{"compound": "S₄Se₂Sn₃", "space_group": "C2/m", "system": "2D sheet, 2 layers", "method": "PBE+D3(BJ)", "cleavage energy [J/m²]": 0.33}
{"compound": "Pd (palladium)", "method": "WC", "volume [Å³ per atom]": 14.6, "observed": "volume = 14.75 Å³/atom (diffraction)"}
{"compound": "Sn₃Ge₅ (tin germanide)", "space_group": "P4̄3m", "system": "neutral Sn vacancy defect, 32-atom cell, Ge-rich", "method": "GGA-PBE", "remark": "doubtful: it includes the strain energy of another functional's geometry", "formation energy [eV]": 1.55}
{"compound": "Cl₁₂Cs₄LiNaSb₂", "space_group": "I4/mmm", "method": "GGA-PBE", "remark": "doubtful: it includes the strain energy of another functional's geometry", "energy of mixing from Cs2LiSbCl6 and Cs2NaSbCl6 in the P4/mmm structure [meV/atom]": -2.475}
{"compound": "WMo", "space_group": "Imma", "system": "(010) surface, 4.4 Å film", "method": "PET-OMat-S (machine-learned potential)", "surface energy [J/m²]": 2.85}
{"compound": "GaAlN2", "space_group": "P3m1", "system": "(11-20) surface, 6.3 Å film", "method": "DFT-LDA", "electron affinity [eV]": 4.01}
{"compound": "ClH₄Rb₅(001) surface", "space_group": "I4/mmm", "system": "9.3 Å film", "method": "GGA-PBE", "electron affinity [eV]": 0.91}
{"compound": "Ge₃Pb₃Se₆Sn₂Te₂", "space_group": "Cm", "method": "r2SCAN+rVV10", "remark": "doubtful: it includes the strain energy of another functional's geometry", "energy of mixing from SnGe3TeSe3 and SnPb3TeSe3 in the Pm structure [meV/atom]": 25.64}
{"compound": "TiSe (titanium(II) selenide)", "space_group": "P6₃/mmc", "system": "(101̄0) facet, 8.7 Å film", "method": "GGA-PBEsol", "work function [eV]": 3.90}
{"compound": "intermetallic CoCu(101̄0) surface", "space_group": "P3̄m1", "system": "4.3 Å film", "method": "GGA-PBEsol", "work function [eV]": 4.87}
{"compound": "CdHgSTe(112̄0) surface", "space_group": "R3m", "system": "8.7 Å film", "method": "GGA-PBEsol", "theoretical band gap [eV]": 0.93}
{"compound": "As₂GaIn₂Sb(100) surface", "space_group": "Imm2", "system": "8.6 Å film", "method": "GGA-PBEsol", "electron affinity [eV]": 3.92}
{"compound": "PbSnS₂ (lead tin sulfide)", "space_group": "Amm2", "system": "(010) facet, 10.3 Å film", "method": "GGA-PBEsol", "electron affinity [eV]": 3.98}
{"compound": "InBi (indium monobismuthide)", "space_group": "P4/nmm", "method": "GGA-PBEsol", "lattice constant a [Å]": 4.888, "lattice constant c [Å]": 4.864, "density [g/cm³]": 9.252, "mean distance to the nearest neighbour [Å]": 3.120, "shortest distance between two atoms [Å]": 3.120, "observed": "a = 5.015, c = 4.78 Å"}
{"compound": "AsCuSiZr(100) surface", "space_group": "P4/nmm", "system": "5.5 Å film", "method": "GGA-PBE", "density of states within about 0.2 eV of the Fermi level [states/eV per atom]": 0.597}
{"compound": "CaPd₂Si₂ (calcium palladium silicide)", "space_group": "I4/mmm", "system": "(100) facet, 4.2 Å film", "method": "PET-OMAD-S (machine-learned potential)", "surface energy [J/m²]": 1.20}